Computed values

crystal, symmetry, system, theory, remark, result, measured
tetragonal MgAg2SiTe4, I-4, -, hybrid DFT (HSE06), -, average volume per atom 31.4 Å^3/atom, -
trigonal NiWTe, P3m1, -, r²SCAN+rVV10, -, density of states N(E) averaged over approximately EF ± 0.2 eV 0.731 states/eV per atom; average Fermi velocity 2.868 10⁵ m/s; Voigt–Reuss–Hill shear modulus 43.21 GPa; polycrystalline Young's modulus (Hill) 116.1 GPa; c11 181.5 GPa; c12 70.86 GPa, -
BeO, P42/mnm, "+4.5% biaxial strain in the (110) plane, other dimensions held", r²SCAN+D3(BJ), -, theoretical minimum direct band gap 7.226 eV, "unstrained BeO (wurtzite, P63mc): band gap = 10.6 eV"
monoclinic Ag2In2SeS3, C2, +1% biaxial strain in the (001) plane, HSE12, -, theoretical electronic band gap 1.72 eV, -
cubic TiCrNiAl, F-43m, -1.2% uniaxial strain along [001], DFT-PBEsol, -, density of states N(E) averaged over approximately EF ± 0.2 eV 1.455 states/eV per atom; average Fermi velocity 1.232 10⁵ m/s; spin polarization around the Fermi energy -78.18 %; maximum local spin moment 1.028 Bohr magnetons; strain energy 0.409 meV/atom; tension-positive uniaxial stress -1.124 GPa, -
Mg2SiGeAs4, I-4, -, vdW-DF3-opt2, -, heat of formation -0.28 eV/atom, -
trigonal SrCoO6Br, P312, -1% uniaxial strain along [0001], hybrid DFT (HSE06), -, theoretical minimum direct band gap 3.136 eV, -
tetragonal Y3Fe2Mg, P4/mmm, -, hybrid DFT (HSE06), doubtful: it relaxed to a cell whose proportions differ from the given one's by over 8%; without LO-TO splitting, highest Γ-point phonon frequency 219 cm-1, -
Ba2BiTaO6, C2/m, +1% biaxial strain in the (100) plane, DD-RSH-CAM, -, theoretical electronic band gap 4.25 eV, "Ba2BiTaO6 (R-3): band gap = 3.2 eV (film, 40 nm, optical absorption)"
rock-salt BaTe, Fm-3m, -, PET-MAD-S 1.6 (machine-learned potential), -, average volume per atom 43.7 Å^3/atom, volume = 42.62 Å³/atom (diffraction)
trigonal Cs2LiRhF6, P-3m1, -, PET-MAD-S 1.6 (machine-learned potential), -, Voigt–Reuss–Hill shear modulus 12.17 GPa; polycrystalline Young's modulus (Hill) 31.73 GPa; c11 47.09 GPa; c12 19.32 GPa; c13 10.38 GPa; c33 69.99 GPa, -
trigonal VWSe3Te, P3m1, on the lattice of TaWSe3Te, r²SCAN+D3(BJ), -, density of states N(E) averaged over approximately EF ± 0.2 eV 0.100 states/eV per atom; spin polarization around the Fermi energy 5.72 %; maximum local spin moment 1.108 Bohr magnetons, -
rhombohedral Hf2Cr3Mn, R-3m, +2.4% uniaxial strain along [11-20], hybrid DFT (HSE06), without LO-TO splitting, highest Γ-point phonon frequency 346 cm-1, -
tetragonal Sc2HfGa, P4/mmm, -, hybrid DFT (HSE06), -, density of states N(E) averaged over approximately EF ± 0.2 eV 0.692 states/eV per atom; average Fermi velocity 3.846 10⁵ m/s; Voigt–Reuss–Hill shear modulus 53.32 GPa; polycrystalline Young's modulus (Hill) 131.7 GPa; c11 152.9 GPa; c12 25.28 GPa, -
MgRuO4, Pnc2, -, TM, -, average volume per atom 10.5 Å^3/atom, -
orthorhombic Ta2Nb2AsBi3, Pmm2, -, AM05, doubtful: it includes the strain energy of another functional's geometry, heat of formation 0.18 eV/atom, -
orthorhombic Sr2Y2NaAgSe6, Amm2, -, DFT-PBEsol, -, hole effective mass mh* harmonically averaged over directions 0.488 m₀, -
tetragonal Pt5Cu, P4/mmm, -, PET-OMat-S (machine-learned potential), -, average volume per atom 15.0 Å^3/atom, -
ScPtCuIn, F-43m, -, hybrid DFT (HSE06), -, theoretical electronic band gap 0.00 eV, -
Ti2O, P42/mnm, on the lattice of Zr2O, DFT (r2SCAN), -, theoretical electronic band gap 0.00 eV, -
LiCd2GaS4, I-42m, -, HSE03, -, lowest ω_opt(Γ) (< 0 if imaginary) 68.81 cm-1, -
MgCd2SSe2, P3m1, -, DFT (r2SCAN), -, average volume per atom 21.3 Å^3/atom, -
monoclinic KMgCuSe2, P2/c, at 4 GPa, DFT-PBEsol, -, "relative permittivity εr (electronic contribution, averaged over directions) 5.848; isotropically averaged refractive index n(λ → ∞) 2.418", -
KLi4CuO2Se, P4/mmm, -, GW (G₀W₀@r²SCAN), -, theoretical minimum direct band gap 3.893 eV, -
orthorhombic Ni2MoWGe4Si4, C222, on the lattice of Ti2MoWGe4Si4, DFT-PBEsol, -, theoretical electronic band gap 0.00 eV, -
tetragonal CaCuGe, P4/nmm, -, SCAN, -, density of states N(E) averaged over approximately EF ± 0.2 eV 0.480 states/eV per atom, -
tetragonal zinc silicate, I-42m, at 6 GPa, DFT (r2SCAN), -, theoretical electronic band gap 3.44 eV, "Zn2SiO4 (willemite, R-3) at ambient pressure: band gap = 5.4 eV"
quaternary Heusler MnCoNiSn, -, -1% biaxial strain in the (001) plane, DFT (r2SCAN), without LO-TO splitting, highest Γ-point phonon frequency 240 cm-1, -
tetragonal CaCuNiGa2, I-4m2, -, DFT (r2SCAN), -, heat of formation -0.38 eV/atom, -
tetragonal yttrium fluoroselenide, P4/nmm, -, SevenNet-l3i5 (machine-learned potential), -, bulk modulus B0 96 GPa, -
cubic MgZrIrIn, F-43m, -1.5% uniaxial strain along [110], DFT-PBEsol, doubtful, static dielectric constant ε0 36.5, -
Cu3Au-type Ni3Sn, -, -, DFT (r2SCAN), -, lattice constant a 3.692 Å; theoretical density 9.730 g cm⁻³; average nearest-neighbor distance ⟨dNN⟩ 2.610 Å; average distance d_avg from Ni to the 12 nearest atoms 2.610 Å, "a = 3.734 Å (single crystal, single-crystal X-ray diffraction)"